DFT results

compound	space group	case	theory	remark	result	lab value
α-MoO3	-	2D sheet, 2-layer	optB88-vdW	-	electron affinity 7.02 eV	MoO3 (Pnma): electron affinity = 6.4 eV
orthorhombic Ti3GeO8	Imm2, no. 44	-	MACE-MPA-0 (machine-learned potential)	-	energy of formation -2.79 eV per atom	-
hexagonal ZrScHg6	P-6m2, no. 187	neutral zirconium antisite on the mercury site (site 1 of 2), calculated in a cell of 24 atoms	DFT (PBEsol)	-	density of states within about 0.4 eV of the Fermi level 0.632 states/eV per atom	-
monoclinic InSe	-	2D sheet, number of layers: 1	PBE+D3(BJ)	-	energy of formation -0.32 eV per atom	-
testibiopalladite (PdSbTe)	-	-	PET-MAD-S 1.6 (machine-learned potential)	-	volume 24.1 Å³ per atom	volume = 23.27 Å³/atom (diffraction)
RuAl	R-3m	neutral Ru vacancy, under +1% of biaxial strain in the (111) plane, 32-atom cell	DFT (PBEsol)	-	density of states within about 0.4 eV of the Fermi level 0.731 states/eV per atom	-
monoclinic ZnSnO3	C2/m, no. 12	(0 0 1)-oriented surface, thickness t = 15.1 Å	DFT (PBE)	-	ionization potential 7.53 eV	-
o-HfO2	Pca21, no. 29	nitrogen substitutional on oxygen (3-fold site), 12.5% N doping	AM05	-	net spin moment of the cell 1 μB; largest spin moment on one atom 0.597 μB	-
rhombohedral Al	R-3m, no. 166	(10-11)-oriented surface, thickness t = 17.5 Å	DFT (PBEsol)	-	work function 4.21 eV	Al (fcc, Fm-3m): work function = 4.2 eV (photoelectric)
fcc Ir	-	(1 1 0)-oriented surface, thickness t = 4.1 Å	r2SCAN+rVV10	doubtful	density of states within about 0.2 eV of the Fermi level 1.657 states/eV per atom	-
orthorhombic Ti2IrCo2Al	Amm2, no. 38	(0 1 0)-oriented surface, thickness t = 3.8 Å	DFT (PBE)	-	work function 3.67 eV	-
monoclinic WMoN	P2/m, no. 10	(1 1 0)-oriented surface, thickness t = 7.4 Å	DFT (PBE)	-	surface energy 2.25 J/m²	-
cubic ZrB12	Fm-3m, no. 225	-	DFT-LDA	-	density of states within about 0.4 eV of the Fermi level 0.100 states/eV per atom	-
CoNiGeSi	P21	(100) surface, 4.6 Å film	DFT (PBE)	-	mean distance to the nearest neighbour 2.286 Å; distance between the film's outermost nuclei 2.694 Å; shortest distance between two atoms 2.278 Å	-
orthorhombic Hf2ScN3	Immm, no. 71	-	PET-OMAD-S (machine-learned potential)	-	volume 11.3 Å³ per atom	-
monoclinic Be2Si2As3P	Pm, no. 6	neutral vacant silicon site (next to 3 As and 1 P), 32-atom supercell, referenced to the pure elements	DFT (PBEsol)	-	defect formation energy 2.40 eV	-
rhombohedral Ga3Al2P2As3	R3m, no. 160	-	PBE+D3(BJ)	-	computed smallest direct gap 0.877 eV	-
3C-Ag	-	(0 0 1)-oriented surface, thickness t = 6.1 Å	DFT (PBEsol)	-	density of states within about 0.2 eV of the Fermi level 0.340 states/eV per atom	-
rhombohedral CdAl2SO3	R-3m, no. 166	-	SCAN	doubtful: it includes the strain energy of another functional's geometry	energy of formation -2.19 eV per atom	-
monoclinic P4SeS5	Cm, no. 8	-	PBE+D3(BJ)	doubtful: the cell and its end members may not have kept one structure	energy of mixing from P2Se3 and P2S3 in the C2/m structure 3.168 meV/atom	-
trigonal GaAlN2	P3m1, no. 156	neutral nitrogen self-interstitial, calculated in a cell of 48 atoms	AM05	-	net spin moment of the cell 1 μB; largest spin moment on one atom 0.355 μB	-
trigonal Ga2BAl3As6	P31m, no. 157	-	DFT (PBEsol)	-	bulk modulus 78 GPa	-
orthorhombic Fe2CoNi	Pmmm, no. 47	(1 1 0)-oriented surface, thickness t = 4.1 Å	DFT (PBE)	-	density of states within about 0.2 eV of the Fermi level 1.057 states/eV per atom; spin polarisation near the Fermi level -63.14 %; largest spin moment on one atom 2.880 μB	-
CoFe	-	(11-20) slab, about 9 Å thick, with manganese in place of the outermost iron	DFT (PBE)	doubtful: the cells may differ in a second way, such as a distortion that only some of them made, so their differences needn't come from the stated change	net moment 2.43 μB per atom	-
NaAg2SbS4	I-42m	(100) surface, 9.1 Å film	HSE06@PBE	-	computed smallest direct gap 2.267 eV	-
rhombohedral CuAlTe2	R-3m, no. 166	(11-20)-oriented surface, thickness t = 7.9 Å	DFT (PBEsol)	-	electron affinity 3.56 eV	-
B20 CrSi	-	(0 0 1)-oriented surface, thickness t = 6.8 Å	DFT (PBE)	doubtful	work function 4.38 eV	CrSi (P213): work function = 3.47 eV (298 K)
Ag2SnTe3	Imm2	-	DFT-LDA	-	computed band gap 0.00 eV	Ag2SnTe3 (phase not stated): band gap = 0.08 eV (thermal gap, transport)
rhombohedral In2PAs	R-3m, no. 166	(11-20)-oriented surface, thickness t = 5.9 Å	DFT (PBEsol)	-	density of states within about 0.2 eV of the Fermi level 0.774 states/eV per atom	-
rhombohedral InSbSTe2	R3m, no. 160	2D sheet, 2-layer	PBE+D3(BJ)	-	cleavage energy 0.38 J/m²	-
trigonal Ti2NbCN2	P-3m1, no. 164	(10-10)-oriented surface, thickness t = 7.9 Å	PET-MAD-S 1.6 (machine-learned potential)	-	surface energy 2.90 J/m²	-
TiBr3	-	ruthenium substitutional on titanium in a sheet, 1 out of 8	DFT (PBEsol)	-	lattice constant a 6.235 Å; height between the outermost atoms 3.308 Å; mean distance from the doped site to its 6 nearest neighbours 2.497 Å; change in area per atom -1.173 %	-